Simulation summary

Formula & Symmetry & System & Functional & Calculated bandgap [eV] & measured \\
\hline
ZnPS$_{3}$ & No. 12 & - & PBEsol+D3 & 1.96 & band gap 3.4 eV \\
VZrAs$_{2}$Cl$_{2}$ & No. 6 & - & PBE+D3(BJ) & 0.00 & - \\
(001) B20 NiSi surface & - & 6.7 Å thick & vdW-DF-C09 & 0.00 & bulk NiSi (Pnma): band gap 0 eV (metallic, no gap) \\
rock-salt MgS & Fm-3m & (110) surface, 7.3 Å film & HSE06@PBE & 2.85 & - \\
Ga$_{2}$Se$_{2}$S & No. 1 & - & DFT-PBE & 1.10 & - \\
stishovite (SiO2) & P42/mnm & (100) surface, 8.4 Å film & HSE06@PBE & 6.55 & bulk SiO2 (P42/mnm): optical gap 8.75 eV (single crystal, 290 K, optical absorption threshold) \\
WSSe & Cm & sheet, 2 layers & rev-vdW-DF2 & 1.38 & WSSe (P3m1): optical gap 1.9 eV (film, 1 layer, 0 K, photoluminescence) \\
(11$\bar{2}$0) PdPtRb$_{4}$C$_{4}$ surface & No. 164 & 5.3 Å thick & PBE0@PBE & 2.12 & - \\
(100) SnNiAg$_{2}$ surface & No. 31 & 9.1 Å thick & PW91 & 0.00 & - \\
cristobalite-type GeO$_{2}$ & No. 92 & - & PBE0@PBE & 6.08 & GeO2 (rutile, P42/mnm): band gap 4.68 eV (10 K, optical absorption) \\
ordered Mg$_{0.2}$Zn$_{0.4}$Cd$_{0.4}$O & No. 8 & - & DFT-HSE06 & 1.99 & - \\
ordered Hf$_{0.6}$Zr$_{0.4}$N & No. 71 & - & DFT-PBEsol & 0.00 & - \\
N-phase NbNaO$_{3}$ & - & - & DFT-r2SCAN & 3.19 & NbNaO3 (Pbcm): band gap 3.4 eV (approximate typical value) \\
SnHfPb$_{2}$O$_{6}$ & No. 25 & - & PBEsol0 & 4.05 & - \\
(11$\bar{2}$0) wurtzite ZnTe surface & No. 186 & 8.6 Å thick & HSE06@PBE & 2.98 & ZnTe (P63mc): optical gap 3.13 eV (nanostructure, 1.5 nm, (11-20) face, UV-Vis absorption) \\
antifluorite Mg2Sn & Fm-3m & (111) surface, 3.9 Å film & DFT-PBE & 0.31 & bulk Mg2Sn (antifluorite, Fm-3m): band gap 0.21 eV (298 K) \\
(110) NiPtRu$_{2}$ surface & No. 47 & 4.3 Å thick & DFT-PBEsol & 0.00 & - \\
ScAlO3 & R-3 & - & WC & 4.56 & - \\
Fe4SeS3 & - & sheet & DFT (LDA) & 0.00 & - \\
ScGe$_{2}$SbSe$_{5}$ & No. 156 & - & DFT-HSE06 & 0.86 & - \\
(010) WTa$_{4}$C$_{5}$ surface & No. 71 & 6.6 Å thick & DFT-PBE & 0.00 & - \\
tetragonal ZrO$_{2}$ & - & - & HSE06@PBE & 6.11 & band gap 5.8 eV (tetragonal) \\
CdPbSSe & No. 160 & - & HSE06@PBE & 1.23 & - \\
(100) ordered InTe$_{0.5}$S$_{0.5}$ surface & No. 31 & 8.4 Å thick & HSE06@PBE & 1.42 & - \\
ScInAlN3 & P3m1 & - & DFT-PBE & 1.70 & - \\
Sc3In2GaN6 & C2/m & - & HSEsol & 1.29 & - \\
(11$\bar{2}$0) CuAl surface & No. 166 & 9.6 Å thick & DFT (LDA) & 0.00 & bulk CuAl (C2/m): band gap 0 eV (metallic, no gap) \\
(110) Heusler SnCo$_{2}$Ti surface & No. 225 & 6.4 Å thick & DFT-PBE & 0.00 & - \\
3R-MoS2 & R3m & sheet, 3 layers & DFT-PBEsol & 0.98 & - \\
GaSe & P-6m2 & sheet, 4 layers & GLLB-SC & 1.89 & GaSe (two tetralayers, P-6m2): band gap 3.0 eV (few layers, film, 2 layers, 77 K, STS) \\
CsCl-type FeCo & - & - & MS2 & 0.00 & FeCo (phase not stated): band gap 0 eV (metallic, no gap) \\
(010) Ta$_{2}$O$_{5}$ surface & No. 59 & 13.1 Å thick & HSE06@PBE & 2.95 & bulk Ta2O5 (phase not stated): band gap 3.9 eV \\